Ga3Al2As2Sb3 in I-4m2 | PBEsol (remark: without LO-TO splitting) | highest phonon wavenumber at q = 0 (without LO–TO splitting): 348 cm^-1
Na2GaBO4 in I-4 | SevenNet-l3i5 (machine-learned potential) (remark: without LO-TO splitting) | highest phonon wavenumber at q = 0 (without LO–TO splitting): 829 cm^-1
ordered Cd₀.₇₅Hg₀.₂₅Se₀.₂₅Te₀.₇₅ in P3m1 | PET-OMat-S (machine-learned potential) (remark: without LO-TO splitting) | highest phonon wavenumber at q = 0 (without LO–TO splitting): 168 cm^-1
MgBeSe₂ in P3m1 | PBEsol (remark: without LO-TO splitting) | highest phonon wavenumber at q = 0 (without LO–TO splitting): 508 cm^-1
SrOsF₆ in R3̄ | HSE06 (remark: without LO-TO splitting) | highest phonon wavenumber at q = 0 (without LO–TO splitting): 646 cm^-1
La4In5O13 in Pbam | SevenNet-0 (machine-learned potential) (remark: without LO-TO splitting) | highest phonon wavenumber at q = 0 (without LO–TO splitting): 505 cm^-1
Li₄AuCu₃ in Pmm2 | PET-OMat-S (machine-learned potential) (remark: without LO-TO splitting) | highest phonon wavenumber at q = 0 (without LO–TO splitting): 387 cm^-1
Pb4GeSe3Te2 in R-3m | GFN1-xTB (tight binding) (remark: without LO-TO splitting) | highest phonon wavenumber at q = 0 (without LO–TO splitting): 183 cm^-1
Al₆As₅Sb in Pm | MACE-MPA-0+D3(BJ) (machine-learned potential) (remark: without LO-TO splitting) | highest phonon wavenumber at q = 0 (without LO–TO splitting): 360 cm^-1
Cu2CaSiSSe3 in Cm | PBEsol (remark: without LO-TO splitting) | highest phonon wavenumber at q = 0 (without LO–TO splitting): 488 cm^-1
ordered In₁.₅Al₀.₅NSb in Cm | PET-MAD-S 1.6 (machine-learned potential) (remark: without LO-TO splitting) | highest phonon wavenumber at q = 0 (without LO–TO splitting): 846 cm^-1
BaGeF in R-3m | PET-MAD-S 1.6 (machine-learned potential) (remark: without LO-TO splitting) | highest phonon wavenumber at q = 0 (without LO–TO splitting): 250 cm^-1
AuPb in P6₃/mmc | HISS+SOC (remark: without LO-TO splitting) | highest phonon wavenumber at q = 0 (without LO–TO splitting): 147 cm^-1
Ni₃N₂ in R3̄c | PET-OMat-S (machine-learned potential) (remark: without LO-TO splitting) | highest phonon wavenumber at q = 0 (without LO–TO splitting): 506 cm^-1
Y₂ScZn₆Al₆ in Fmmm | PET-OMat-S (machine-learned potential) (remark: without LO-TO splitting) | highest phonon wavenumber at q = 0 (without LO–TO splitting): 313 cm^-1
AlB2-type CrB₂ | PBEsol (remark: without LO-TO splitting) | highest phonon wavenumber at q = 0 (without LO–TO splitting): 947 cm^-1
Pd₃IrTe₆ in Cm | MACE-MPA-0 (machine-learned potential) (remark: without LO-TO splitting) | highest phonon wavenumber at q = 0 (without LO–TO splitting): 162 cm^-1
rock-salt LiCl in Fm3̄m | PBEsol (remark: without LO-TO splitting) | highest phonon wavenumber at q = 0 (without LO–TO splitting): 209 cm^-1; vs experimental value: LiCl (Fm-3m): highest zone-centre phonon 201 cm⁻¹ (film, far-infrared transmission)
Pd₅ZnBi in P4/mmm | PET-MAD-S 1.6 (machine-learned potential) (remark: without LO-TO splitting) | highest phonon wavenumber at q = 0 (without LO–TO splitting): 211 cm^-1
C4H12I4N2 in P-1, at 3 GPa | r²SCAN (remark: without LO-TO splitting) | highest phonon wavenumber at q = 0 (without LO–TO splitting): 3247 cm^-1
Sc₂BC₂ in I4/mmm | LDA (remark: without LO-TO splitting) | highest phonon wavenumber at q = 0 (without LO–TO splitting): 1343 cm^-1
UAgP₂ in I4/mmm | PET-OMat-S (machine-learned potential) (remark: without LO-TO splitting) | highest phonon wavenumber at q = 0 (without LO–TO splitting): 337 cm^-1
Sc₃Te₄ in I4̄3d | MACE-MPA-0 (machine-learned potential) (remark: without LO-TO splitting) | highest phonon wavenumber at q = 0 (without LO–TO splitting): 175 cm^-1
Ti₁₀Mn₈FeCu in I4/mmm | MACE-MPA-0 (machine-learned potential) (remark: without LO-TO splitting) | highest phonon wavenumber at q = 0 (without LO–TO splitting): 277 cm^-1
FePtAs6 in C2/m | PET-OMat-S (machine-learned potential) (remark: without LO-TO splitting) | highest phonon wavenumber at q = 0 (without LO–TO splitting): 318 cm^-1
CaCd₂AsSb in P3m1 | optPBE-vdW (remark: without LO-TO splitting) | highest phonon wavenumber at q = 0 (without LO–TO splitting): 164 cm^-1
ZnIn₂GeO₆ in P3̄m1 | BEEF-vdW (remark: without LO-TO splitting) | highest phonon wavenumber at q = 0 (without LO–TO splitting): 633 cm^-1
K₂CuAuBr₆ in I4/mmm | PET-MAD-S 1.6 (machine-learned potential) (remark: without LO-TO splitting) | highest phonon wavenumber at q = 0 (without LO–TO splitting): 299 cm^-1
C₁₄H₄S₁₂ in P1̄ | r2SCAN+D3(BJ) (remark: without LO-TO splitting) | highest phonon wavenumber at q = 0 (without LO–TO splitting): 3177 cm^-1
Mn3PtPd2 in P4/mmm | PET-OMat-S (machine-learned potential) (remark: not the ground state; without LO-TO splitting) | highest phonon wavenumber at q = 0 (without LO–TO splitting): 227 cm^-1
HfPd2In in P4/mmm, +0.75% uniaxial strain along [100] | PET-OMat-S (machine-learned potential) (remark: without LO-TO splitting) | highest phonon wavenumber at q = 0 (without LO–TO splitting): 150 cm^-1
YPd₅Al₄ in P4/mmm | PET-OMat-S (machine-learned potential) (remark: without LO-TO splitting) | highest phonon wavenumber at q = 0 (without LO–TO splitting): 308 cm^-1